* SiGe₄C [P3m1]: r2SCAN enthalpy of formation 0.4 eV atom⁻¹
* NiAlP [F4̄3m]: HSE06 enthalpy of formation -0.6 eV atom⁻¹
* CuAsS [Pmn2₁]: LDA enthalpy of formation -0.2 eV atom⁻¹; vs expt.: CuAsS (Pnma): formation enthalpy = -64.3 kJ/mol (at 298 K, by electromotive force measurements)
* SnPbGe₂ [P4̄m2]: r2SCAN (remark: doubtful: it includes the strain energy of another functional's geometry) enthalpy of formation 0.1 eV atom⁻¹